Calculated properties

According to r²SCAN, Rb2CrVF10 [Pmc2_1] has a magnetic moment of 0.0 Bohr magnetons per atom.
According to vdW-DF, CaAu5 [F-43m] (-1% biaxial strain in the (111) plane) has a density of states within about 0.2 eV of the Fermi energy of 0.311 states/eV per atom.
According to PBEsol, CsTlTiCl6 [P3m1] has a formation energy from the elements of -1.6 eV per atom.
At the PET-OMAD-S (machine-learned potential) level, filled skutterudite LaOs4Sb12 (at 2 GPa) shows a V/N of 23 Å3/atom.
According to MACE-MPA-0 (machine-learned potential), TaNbAsP [Imm2] (-2% biaxial strain in the (001) plane) has a V/N of 16 Å3/atom.
According to rev-vdW-DF2, Sn2Ge2SeTe3 [Pm] (-2.25% uniaxial strain along [100], other dimensions held) (remark: doubtful: the gap is so narrow that the bands may be crossed or inverted) has a theoretical min. direct gap of 0.327 eV.
At the rSCAN level, a 2D sheet of ordered MoSe0.5Te1.5 (+1.5% biaxial strain in its plane) shows a theoretical electronic band gap of 0.0 eV.
According to PBE+D3(BJ), Cd2Zr2P3Cl3 [C2/m] (+3% uniaxial strain along [001]) has an energy difference ΔE with respect to the unstrained lattice of 4.549 meV/atom and a σ (uniaxial, tension positive) of 2.204 GPa.
At the LDA level, TiIrPd2Si4 [Pm] (-2% biaxial strain in the (001) plane) shows a density of states within about 0.2 eV of the Fermi energy of 0.299 states/eV per atom.
At the PBE level, La2Sc2SnSi [I4mm] (+1% biaxial strain in the (001) plane) shows a density of states within about 0.2 eV of the Fermi energy of 1.409 states/eV per atom, an energy difference ΔE with respect to the unstrained lattice of 1.933 meV/atom and an avg. in-plane stress (+ = tension) of 1.091 GPa.
According to PBE, VMo2Mn6Ni3 [R-3m] has a largest local spin magnetic moment μ_spin of 1.410 μ_B.
At the SCAN level, double perovskite Ba2MgWO6 [Fm-3m] (-4.5% uniaxial strain along [001]) shows an energy difference ΔE with respect to the unstrained lattice of 17.17 meV/atom and a σ (uniaxial, tension positive) of -9.768 GPa.
At the PET-OMat-S (machine-learned potential) level, ordered In0.5Ga0.5 [C2/m] shows a formation energy from the elements of 0.0 eV per atom.
According to PBE, Tl3AsS3 [R3m] (at 0.5 GPa) has a theoretical electronic band gap of 1.0 eV.
According to PBEsol, Pt3Pd [Cmmm] has a V/N of 15 Å3/atom.
According to vdW-DF-C09, FeSi-type RuSi [P2_13] has a theoretical min. direct gap of 0.309 eV. Experimentally, RuSi (P213) has a band gap of 0.31 eV (activated resistivity).
At the PBEsol level, ZnPbS2 [Pmmn] (remark: without LO-TO splitting) shows a highest-frequency Γ mode without LO–TO splitting of 278 cm^-1.
According to RPBE, Al2O3 [R-3] has a V/N of 9 Å3/atom. As measured, Al2O3 (R-3c) has a volume of 8.47 Å³/atom (300 K, diffraction).
At the LAK level, TiTaCN [P4/mmm] shows a density of states within about 0.2 eV of the Fermi energy of 0.338 states/eV per atom and a mean Fermi velocity ⟨v_F⟩ of 8.248 10⁵ m/s.
According to LDA, GaBNAs [P-6m2] (+2% uniaxial strain along [11-20]) (remark: without LO-TO splitting) has a highest-frequency Γ mode without LO–TO splitting of 924 cm^-1.
According to PBEsol, MgHfTa2O8 [P2] has a formation energy from the elements of -3.1 eV per atom.
At the PBEsol level, SnGe6Si [Cm] shows a density of states within about 0.2 eV of the Fermi energy of 0.043 states/eV per atom.
According to PBE0@PBE, Y4AsO4Cl [P2/m] (-1% uniaxial strain along [010]) has a theoretical min. direct gap of 2.613 eV.
According to SCAN, Nowotny–Juza LiZnP (+0.75% uniaxial strain along [110]) has a directional harmonic mean hole mass ⟨1/m_h*⟩⁻¹ of 0.241 m₀, an energy difference ΔE with respect to the unstrained lattice of 0.373 meV/atom and a σ (uniaxial, tension positive) of 1.019 GPa.
At the PET-MAD-S 1.6 (machine-learned potential) level, InGaAl2N4 [Pm] (+2.4% biaxial strain in the (010) plane, other dimensions held) shows an energy difference ΔE with respect to the unstrained lattice of 18.67 meV/atom and an avg. in-plane stress (+ = tension) of 10.02 GPa.
At the WC level, Y3MnB7 [Cmcm] shows a density of states within about 0.4 eV of the Fermi energy of 0.309 states/eV per atom, a spin polarization near the Fermi level of -18.17 % and a largest local spin magnetic moment μ_spin of 0.377 μ_B.
According to PBEsol, CoNi3Si2 [P2_1/m] has a V/N of 11 Å3/atom.
At the revTPSS level, NbW2C2N [P3m1] shows a theoretical electronic band gap of 0.0 eV.
At the PBE level, a 2D sheet of HfTe2 (+3% biaxial strain in its plane) shows an energy difference ΔE with respect to the unstrained lattice of 13.82 meV/atom and an average in-plane stress (tensile positive) of 1.516 N/m.
According to SevenNet-l3i5+D3(BJ) (machine-learned potential), Cu2InGaO4 [P-6m2] (+1.5% uniaxial strain along [0001]) has a V/N of 13 Å3/atom.
At the PBEsol level, W2CoB2 [Immm] (at 2 GPa) shows a V/N of 10 Å3/atom. In the lab, W2CoB2 (Immm) at ambient pressure shows a volume of 10.26 Å³/atom (diffraction).
At the PET-OMAD-S (machine-learned potential) level, Sn2Pb3Ge5 [R3m] shows a bulk modulus K of 44 GPa.